tetragonal SrZn2Ge2 (I4/mmm), +2% strain applied along the [100] axis; r2SCAN; c: 10.46 angstrom; D_calc: 5.901 g/cm³; average distance from each atom to its closest neighbor: 2.716 angstrom; shortest bond length from Zn to its first coordination sphere: 2.572 angstrom; first-shell Zn bond distance (max.): 2.610 angstrom; average lateral strain: -0.498 % [experiment: unstrained SrZn2Ge2 (I4/mmm): a = 4.37, c = 10.61 Å]
trigonal Si3Ge2Sn (P3m1), +1.2% (10-10) biaxial strain; PBEsol; c: 10.02 angstrom; D_calc: 4.117 g/cm³; average distance from each atom to its closest neighbor: 2.438 angstrom; shortest bond length from Ge to its first coordination sphere: 2.440 angstrom; first-shell Ge bond distance (max.): 2.558 angstrom; (10-10) out-of-plane strain: -0.890 %
rhombohedral ordered In1.5Ga0.5O3 (R3), +2.4% (11-20) biaxial strain; PBEsol; c: 14.56 angstrom; D_calc: 6.934 g/cm³; average distance from each atom to its closest neighbor: 2.054 angstrom; shortest bond length from In to its first coordination sphere: 2.108 angstrom; first-shell In bond distance (max.): 2.334 angstrom; (11-20) out-of-plane strain: -2.162 %
ilmenite-type zinc metagermanate, +0.5% (10-10) biaxial strain; PBE; c: 14.12 angstrom; D_calc: 5.955 g/cm³; average distance from each atom to its closest neighbor: 1.928 angstrom; shortest bond length from Zn to its first coordination sphere: 2.015 angstrom; first-shell Zn bond distance (max.): 2.026 angstrom; (10-10) out-of-plane strain: -0.390 % [experiment: ZnGeO3 (ilmenite type, high-pressure phase, R-3): a = 4.957, c = 13.86 Å]
rhombohedral ordered Mg0.5Zn0.5O (R-3m), -1% strain applied along the [11-20] axis; PBEsol; c: 29.41 angstrom; D_calc: 5.317 g/cm³; average distance from each atom to its closest neighbor: 2.104 angstrom; shortest bond length from Zn to its first coordination sphere: 2.124 angstrom; first-shell Zn bond distance (max.): 2.154 angstrom; average lateral strain: 0.265 %
rhombohedral Au5Bi (R32); PBE (remark: doubtful); c: 13.89 angstrom; shortest bond length from Au to its first coordination sphere: 2.888 angstrom; first-shell Au bond distance (max.): 3.307 angstrom
Mn2Co5Pt (P4/mmm); PBEsol (remark: doubtful); c: 13.77 angstrom
tetragonal Fe6PtNi (P4/mmm), -0.5% strain applied along the [100] axis; PBEsol; c: 6.229 angstrom; D_calc: 10.37 g/cm³; average distance from each atom to its closest neighbor: 2.467 angstrom; shortest bond length from Pt to its first coordination sphere: 2.543 angstrom; first-shell Pt bond distance (max.): 3.115 angstrom; average lateral strain: 0.197 %
rhombohedral Ca3AsPO8 (R3m), +3% strain applied along the [11-20] axis; PBEsol; c: 18.59 angstrom; D_calc: 3.722 g/cm³; average distance from each atom to its closest neighbor: 1.774 angstrom; shortest bond length from O to its first coordination sphere: 1.540 angstrom; first-shell O bond distance (max.): 1.710 angstrom; average lateral strain: -0.725 %
hexagonal LaCeBr6 (P-6), +2% strain applied along the [11-20] axis; PBE; c: 4.386 angstrom; D_calc: 4.858 g/cm³; average distance from each atom to its closest neighbor: 3.066 angstrom; shortest bond length from Br to its first coordination sphere: 3.052 angstrom; first-shell Br bond distance (max.): 3.760 angstrom; average lateral strain: -0.456 %
monoclinic CdMnPI (Cm), +2% (001) biaxial strain; PBEsol (remark: doubtful); c: 7.864 angstrom; shortest bond length from P to its first coordination sphere: 2.339 angstrom; (001) out-of-plane strain: -1.001 %
monoclinic ordered Cs0.5Rb0.5Cl4 (Pc), +0.75% (100) biaxial strain; PBE (remark: doubtful); c: 10.41 angstrom; first-shell Cs bond distance (max.): 4.400 angstrom
monoclinic Cu2H2OS (Pm); PBE (remark: doubtful); c: 4.410 angstrom
tetragonal ordered Mg0.25Zn0.75O (I-42m), -1.5% (100) biaxial strain; PBE; c: 9.101 angstrom; D_calc: 4.832 g/cm³; average distance from each atom to its closest neighbor: 1.986 angstrom; shortest bond length from O to its first coordination sphere: 1.978 angstrom; first-shell O bond distance (max.): 2.002 angstrom; (100) out-of-plane strain: 2.141 %
corundum-type chromia, +2% (10-10) biaxial strain; r2SCAN; c: 13.94 angstrom; D_calc: 5.103 g/cm³; average distance from each atom to its closest neighbor: 1.975 angstrom; shortest bond length from O to its first coordination sphere: 1.974 angstrom; first-shell O bond distance (max.): 2.037 angstrom; (10-10) out-of-plane strain: -1.802 % [experiment: unstrained Cr2O3 (corundum, R-3c): a = 4.93, c = 13.56 Å, density = 5.21 g/cm³]
ScGaN2 (R-3m), -3% uniaxial strain along [11-20]; PBEsol; c: 14.86 angstrom; D_calc: 5.818 g/cm³; average distance from each atom to its closest neighbor: 2.118 angstrom; shortest bond length from Ga to its first coordination sphere: 2.098 angstrom; first-shell Ga bond distance (max.): 2.230 angstrom; average lateral strain: 0.947 %
rhombohedral YIn2GaO6 (R3), -2% strain applied along the [1-100] axis; PBE; c: 14.63 angstrom; D_calc: 6.367 g/cm³; average distance from each atom to its closest neighbor: 2.073 angstrom; shortest bond length from Ga to its first coordination sphere: 1.967 angstrom; first-shell Ga bond distance (max.): 2.158 angstrom; average lateral strain: 0.732 %
tetragonal MnFeNi2 (I-4m2), -0.75% strain applied along the [100] axis; PBEsol (remark: not the ground state; doubtful: the cells may be in different spin or electronic states, so their differences needn't come from the stated change); c: 7.358 angstrom; D_calc: 8.487 g/cm³; average distance from each atom to its closest neighbor: 2.464 angstrom; shortest bond length from Mn to its first coordination sphere: 2.464 angstrom; first-shell Mn bond distance (max.): 2.547 angstrom; average lateral strain: 4.730 %
hexagonal GaB5N3Sb3 (P-6m2); rev-vdW-DF2 (remark: doubtful); c: 19.28 angstrom
rhombohedral nickel oxide (NiO) (R-3m), +3% strain applied along the [11-20] axis; PBEsol; c: 6.998 angstrom; D_calc: 7.043 g/cm³; average distance from each atom to its closest neighbor: 2.050 angstrom; shortest bond length from Ni to its first coordination sphere: 2.050 angstrom; first-shell Ni bond distance (max.): 2.074 angstrom; average lateral strain: -1.111 % [experiment: unstrained NiO (trigonal, R-3m): density = 6.79 g/cm³ (296 K, X-ray density); unstrained NiO (trigonally distorted rock salt, R-3m): a = 2.956, c = 7.228 Å (hexagonal setting, powder X-ray diffraction)]
AlPS4 (P-42c), +0.8% biaxial strain in the (001) plane; PBE+D3(BJ) (remark: doubtful); c: 8.565 angstrom
Hg2SSe (P3m1); PBEsol (remark: doubtful); c: 13.92 angstrom
Fe2Pt2Co3 (I4/mmm), -1.5% biaxial strain in the (100) plane; PBE; c: 24.84 angstrom; D_calc: 12.86 g/cm³; average distance from each atom to its closest neighbor: 2.530 angstrom; shortest bond length from Fe to its first coordination sphere: 2.581 angstrom; first-shell Fe bond distance (max.): 2.694 angstrom; (100) out-of-plane strain: 1.316 %
tetragonal BaFe2P2 (I4/mmm), -3% (100) biaxial strain; PBEsol; c: 11.77 angstrom; D_calc: 6.183 g/cm³; average distance from each atom to its closest neighbor: 2.375 angstrom; shortest bond length from Fe to its first coordination sphere: 2.157 angstrom; first-shell Fe bond distance (max.): 2.200 angstrom; (100) out-of-plane strain: 1.964 % [experiment: unstrained BaFe2P2 (I4/mmm): c = 12.422 Å (single crystal, single-crystal X-ray diffraction)]
monoclinic WIr3O8 (P2/m); r2SCAN (remark: doubtful); c: 9.223 angstrom
hexagonal LiO (P63/mmc), -0.8% uniaxial strain along [11-20]; PBE; c: 7.682 angstrom; D_calc: 2.307 g/cm³; average distance from each atom to its closest neighbor: 1.804 angstrom; shortest bond length from O to its first coordination sphere: 1.549 angstrom; first-shell O bond distance (max.): 1.549 angstrom; average lateral strain: 0.164 % [experiment: unstrained LiO (P63/mmc): a = 3.142, c = 7.65 Å (experimental geometry quoted from Föppl), density = 2.31 g/cm³]
tetragonal ordered BaZr0.5Ti0.5O3 (P4/mmm), +2% (100) biaxial strain; PBE; c: 4.243 angstrom; D_calc: 5.822 g/cm³; average distance from each atom to its closest neighbor: 2.216 angstrom; shortest bond length from Ti to its first coordination sphere: 2.007 angstrom; first-shell Ti bond distance (max.): 2.121 angstrom; (100) out-of-plane strain: -1.174 %
rhombohedral ordered NaCl0.5Br0.5 (R-3m), -1% (10-10) biaxial strain; PBE; c: 20.09 angstrom; D_calc: 2.703 g/cm³; average distance from each atom to its closest neighbor: 2.884 angstrom; shortest bond length from Br to its first coordination sphere: 2.961 angstrom; first-shell Br bond distance (max.): 2.975 angstrom; (10-10) out-of-plane strain: 0.755 %
Cu4C2N3F3 (P-62m); PBE+D3(BJ) (remark: doubtful); c: 8.169 angstrom
D022 NbPd3 (I4/mmm), -2.4% (100) biaxial strain; r2SCAN; c: 7.836 angstrom; D_calc: 11.39 g/cm³; average distance from each atom to its closest neighbor: 2.728 angstrom; shortest bond length from Pd to its first coordination sphere: 2.722 angstrom; first-shell Pd bond distance (max.): 2.818 angstrom; (100) out-of-plane strain: 3.006 % [experiment: unstrained NbPd3 (I4/mmm): a = 3.87, c = 7.96 Å (diffraction)]
trigonal MgCd4ZnS6 (P3m1), +1.2% (10-10) biaxial strain; r2SCAN; c: 20.28 angstrom; D_calc: 4.178 g/cm³; average distance from each atom to its closest neighbor: 2.475 angstrom; shortest bond length from Cd to its first coordination sphere: 2.532 angstrom; first-shell Cd bond distance (max.): 2.562 angstrom; (10-10) out-of-plane strain: -1.299 %
rhombohedral ordered LiTa0.5Nb0.5O3 (R3), +1.5% (11-20) biaxial strain; PBE; c: 14.17 angstrom; D_calc: 5.752 g/cm³; average distance from each atom to its closest neighbor: 1.937 angstrom; shortest bond length from Ta to its first coordination sphere: 1.900 angstrom; first-shell Ta bond distance (max.): 2.167 angstrom; (11-20) out-of-plane strain: -0.888 %